Calculated properties

| Formula | Space group | Case | Theory | Remark | Result | experiment |
|---|---|---|---|---|---|---|
| Be4AgLi3P4 | I4mm | neutral P vacancy (site 1 of 3), pure-element reservoirs, 24-atom supercell | RPBE | doubtful: it includes the strain energy of another functional's geometry | formation energy E_f 2.03 eV | - |
| Ba2PCl(11-20) | R-3m | 9.1 Å thick | PBEsol | - | electron affinity χ 1.91 eV | - |
| BInP2 | P-4m2 | - | PBE+D2 | - | calculated ε(lowest unoccupied) − ε(highest occupied) 0.167 eV | - |
| SnMg2S3(010) | Immm | 11.0 Å thick | SevenNet-l3i5 (machine-learned potential) | - | surface energy 0.11 J/m2 | - |
| SnTiMg2O6 | R3 | neutral Sn vacancy, pure-element reservoirs, 40-atom supercell | PBEsol | - | formation energy E_f 10.13 eV | - |
| C15 Fe2Lu | - | - | PBE | - | lattice parameter a 7.140 Å | a = 7.222 Å (C15 Cu2Mg type) |
| PbPdSr4 | Pmn21 | - | PET-OMAD-S (machine-learned potential) | - | volume per atom 34.8 A^3/atom | - |
| Al2In2S5O(100) | C2 | 9.1 Å thick | r2SCAN | - | electron affinity χ 4.45 eV | - |
| In4GaPAs4 | Imm2 | (010) surface, 6.3 Å film | PBE | doubtful: it includes the strain energy of another functional's geometry | surface energy 0.52 J/m2 | - |
| AlN | - | (001) film, about 8 Å thick, with Sc for the outermost Al | rSCAN | - | electron affinity χ 1.75 eV | - |
| SnCa | Cmcm | - | MACE-MPA-0 (machine-learned potential) | - | ΔEf -0.66 eV atom⁻¹ | formation enthalpy = -38 kcal/mol (298 K) |
| Tl3AsO4 | P63 | Si-on-As substitution, 1-in-4 replacement | PBE | - | lattice parameter a 9.005 Å; length of lattice vector c 5.310 Å; ⟨dNN⟩ (dopant site, 4-fold coordination) 1.655 Å; relative change in mean atomic volume -3.439 % | - |
| ScAlO3 | R32 | - | MACE-MPA-0 (machine-learned potential) | - | bulk modulus B 190 GPa | ScAlO3 (orthorhombic perovskite, Pnma): bulk modulus = 218 GPa (298 K) |
| SnGe2Te3 | Cm | Bi substituting for Sn, 1 in 4 | PET-OMAD-S (machine-learned potential) | - | substitution energy E_sub 0.31 eV | - |
| orthorhombic SiS2 | - | - | r2SCAN+D3(BJ) | - | lattice parameter a 5.485 Å; b 9.580 Å; length of lattice vector c 5.512 Å | a = 5.564 Å (structure determination, on the paper's own axes) |
| HfZrNbN3 | I4mm | - | PET-OMat-S (machine-learned potential) | - | volume per atom 11.7 A^3/atom | - |